DFT results

compound, symmetry, case, experimental value, functional, remark, result
hexagonal close-packed Y, -, "(101̄0) facet, 15.6 Å thick", "bulk Y (α, P63/mmc): band gap = 0 eV (a metal, no gap)", r2SCAN, -, computed energy gap 0.0 eV
monoclinic MoReS₂Te₂, "Cm, #8", "two-dimensional (2D) nanosheet, 2 layers thick", -, r2SCAN+rVV10, doubtful, work function Φ 3.8 eV
monoclinic In₃AsSb₂, "Cm, #8", "Se_{As}, 1-in-5 replacement", -, PBE, doubtful, substitutional energy -0.4 eV
rhombohedral MnNiAs₂O₆, "R3m, #160", -, -, LDA, -, highest spin moment of any atom 2.733 μB
WMo6, C2/m, "(110) surface, 8.6 Å film", -, PBEsol, -, "near-Fermi-level density of states (DOS, window half-width ≈ 0.2 eV) 0.922 states/eV per atom"
trigonal Au₂Cu₂InSn₃, "P3m1, #156", -, -, PBEsol, doubtful: the cell and its end members may not have kept one structure, ΔE_mix vs. P3̄m1 AuCuSn₂ and P3̄m1 AuCuIn₂ -9.524 meV atom⁻¹
CuPt-ordered Ga₀.₅Al₀.₅As, -, "(112̄0) facet, 10.2 Å thick", -, PBE, -, ionisation energy 5.1 eV
2H-SnS2, P-3m1, "sheet, 1 layer", -, PET-MAD-S 1.6+D3(BJ) (machine-learned potential), -, formation energy from the elements -0.5 eV atom⁻¹
WS₂, -, "neutral S_{W} in a sheet, simulation box of 36 atoms", -, HSEsol, -, electron affinity 4.8 eV
hexagonal TaMoS₄, "P6̄m2, #187", "neutral V_{Ta}, 24 atoms per supercell, pure elements as reference", -, PBEsol, doubtful: it includes the strain energy of another functional's geometry, defect formation enthalpy ΔH_f 5.5 eV
orthorhombic YIrC₂, "Amm2, #38", "(110) facet, 8.5 Å thick", -, PET-MAD-S 1.6 (machine-learned potential), -, surface energy σ 1.6 J m-2
orthorhombic FeNiB₂, "Pmn2₁, #31", -, -, PBE, doubtful, "near-Fermi-level density of states (DOS, window half-width ≈ 0.2 eV) 0.380 states/eV per atom"
InGaSSe, -, "neutral Ga vacancy in a sheet, 36-atom cell", -, HSEsol, -, computed maximum gap around the Fermi energy 1.786 eV; total spin magnetic moment of the cell 1 μB; highest spin moment of any atom 0.058 μB
fcc Co, -, -, "volume = 11.13 Å³/atom (291 K, diffraction)", LDA, -, V/N 10 Å³ per atom
monoclinic CaCH₂O₃Cl, "C2/m, #12", "neutral V_{Cl}, 32 atoms per supercell, pure elements as reference", -, PBEsol, -, defect formation enthalpy ΔH_f 3.6 eV
orthorhombic ordered Sn₀.₂Ge₀.₈, "Imm2, #44", -, -, r2SCAN, -, "near-Fermi-level density of states (DOS, window half-width ≈ 0.4 eV) 0.033 states/eV per atom"